formula	space group	case	functional	remark	result	measured
LiSr$_{2}$CuO$_{4}$	P4/mmm, #123	Na$_{\mathrm{Li}}$ center, 1/4 substitution	HISS	-	calculated width of the largest electronic gap close to E$_{F}$ 2.484 eV; calculated ε(lowest unoccupied) − ε(highest occupied) 2.484 eV	-
V$_{4}$WRu(100) surface	Cmmm, #65	film 6.3 angstroms in thickness	MACE-MPA-0 (machine-learned potential)	-	γ$_{surf}$ 2.57 J/m2	-
Ag$_{3}$PSe$_{4}$	Pmn2$_{1}$, #31	Ir$_{\mathrm{P}}$ center, 1/4 substitution	r²SCAN	-	cell parameter a 8.035 Å; cell length b 7.298 Å; c 6.700 Å; average bond length at the dopant site (4 nearest neighbors) 2.334 Å; volume change per atom 0.744 %	-
PtAg3	C2/m	(010) surface, 7.1 Å film	BEEF-vdW	-	calculated energy band gap 0.00 eV	-
KF	P6$_{3}$/mmc, #194	-	PET-MAD-S 1.6 (machine-learned potential)	-	volume 18.8 Å³/atom	KF (Fm-3m): volume 19.11 Å³/atom (diffraction)
YMoN$_{3}$(010) surface	P2$_{1}$/m, #11	film 3.6 angstroms in thickness	LDA	-	ionization potential (IP) 4.42 eV	-
CaPd$_{4}$Al$_{6}$	P-6m2, #187	Pd$_{\mathrm{Al}}^{0}$ center (12-fold site), 33-atom supercell	r²SCAN	-	average displacement of first-nearest-neighbor atoms away from the defect site -0.003 Å; maximum change in position of a host atom 0.157 Å	-
GeAs2Te4	R-3m	Re substituting for Te (3-fold site), 1 in 16	LDA	doubtful: it includes the strain energy of another functional's geometry	substitution energy 1.73 eV	-